We ran BEEF-vdW on CaZn2Bi2 [P-3m1] (remark: doubtful: the cell is unstable against strain in DFT) and found that its elastic modulus C44 is 2.79 GPa and its Poisson's ratio (Voigt–Reuss–Hill average) is 0.376.
When Al (aluminum) [R-3m] (at 5 GPa) is calculated with AM05, the density of states N(E) averaged over approximately EF ± 0.2 eV is 0.387 states/eV per atom and the avg. Fermi velocity vF is 12.92 10⁵ m/s.
When SrIn4Ge3 [P4/mmm] is calculated with SevenNet-0 (machine-learned potential), the lowest zone-center optical phonon frequency (negative if imaginary) is 16.58 cm-1.
We ran LDA on Ta3C2 [Cmcm] (remark: doubtful: it includes the strain energy of another functional's geometry) and found that its formation energy from the elements is -0.56 eV/atom.
We ran HSE06 on IrCu2Al4 [Cmmm] and found that its formation energy from the elements is -0.55 eV/atom.
We ran HSE06 on Mg5BeNiO8 [Immm] and found that its a is 5.648 Å, its cell parameter along the b axis is 5.841 Å, its c lattice constant is 8.288 Å, its crystallographic density Dx is 3.853 g/cc and its mean nearest-neighbor separation is 1.947 Å.
When ordered Cd0.875Zn0.125S0.875Se0.125 [R3m] is calculated with r2SCAN, the crystallographic density Dx is 4.777 g/cc, the mean nearest-neighbor separation is 2.514 Å, the a is 4.138 Å, the c lattice constant is 81.26 Å and the mean Zn-site bond distance (CN = 4) is 2.461 Å.
When ordered Hf0.75Zr0.25Fe [P4/mmm] is calculated with LAK, the density of states N(E) averaged over approximately EF ± 0.2 eV is 0.140 states/eV per atom.
When Na4AgI5 [R-3m] is calculated with SevenNet-0 (machine-learned potential) (remark: without LO-TO splitting), the highest-frequency Γ mode without LO–TO splitting is 155 cm-1.
We ran r2SCAN on Pd2Sn3 [P63/mmc] (-3% biaxial strain in the (10-10) plane) and found that its density of states N(E) averaged over approximately EF ± 0.2 eV is 0.298 states/eV per atom, its strain energy is 15.74 meV/atom and its average in-plane stress (σxx + σyy)/2 (tensile > 0) is -3.713 GPa.
When Lu3Rh2Pt [P4/mmm] is calculated with PBEsol (remark: doubtful), the density of states N(E) averaged over approximately EF ± 0.2 eV is 0.418 states/eV per atom.
When ordered Ba0.5Sr0.5NiRh2In4 [P2/m] is calculated with PBEsol (remark: without LO-TO splitting), the highest-frequency Γ mode without LO–TO splitting is 205 cm-1.
When C8H5FN2O6 [P-1] is calculated with r2SCAN+D3(BJ), the volume per atom is 10.2 Å3/atom.
When CsLaPb2O6 [P4/mmm] is calculated with vdW-DF (remark: doubtful: it includes the strain energy of another functional's geometry), the formation energy from the elements is -1.67 eV/atom.
We ran HSE06 on Zr2TiS2Se4 [P-3m1] and found that its theoretical band-gap energy is 0.49 eV.
When K2SrCd2Te4 [C2/m] is calculated with r2SCAN, the volume per atom is 36.8 Å3/atom.
We ran r2SCAN on ZrRuCo4 [F-43m] (+2% biaxial strain in the (001) plane) and found that its magnetization M is 1.26 μ_B/atom.
We ran HSE06 on Zr3RhFe2Al3 [P-62m] and found that its density of states N(E) averaged over approximately EF ± 0.2 eV is 0.564 states/eV per atom.
When GdCo2Ge2 [I4/mmm] (+4.5% shear strain between [001] and [100]) is calculated with PBEsol+SOC, the magnetization M is 0.00 μ_B/atom.
We ran BLYP on chromium gallium carbide MAX phase [P63/mmc] and found that its volume per atom is 11.7 Å3/atom.
When RbCl3 [R-3m] is calculated with r2SCAN, the theoretical band-gap energy is 2.85 eV.
When V3Sn (Pm-3n) is measured, a = 4.94 Å (powder). When A15 V3Sn [Pm-3n] is calculated with r2SCAN, the crystallographic density Dx is 7.482 g/cc, the mean nearest-neighbor separation is 2.543 Å, the a is 4.940 Å and the mean V-site bond distance (CN = 14) is 2.870 Å.
We ran M06-2X on ZrSeTe [I212121] and found that its strong optical absorption onset E_onset at 10 μm⁻¹ is 4.240 eV, its reflectance R at λ = 589 nm is 16.04 %, its refractive index n (λ = 589 nm) is 2.336, its optical constant k at λ = 589 nm is 0.000, its refractive index n (λ = 193 nm) is 2.160 and its optical constant k at λ = 193 nm is 1.651.
When CrTeBr [C2/m] is calculated with rVV10, the volume per atom is 26.9 Å3/atom.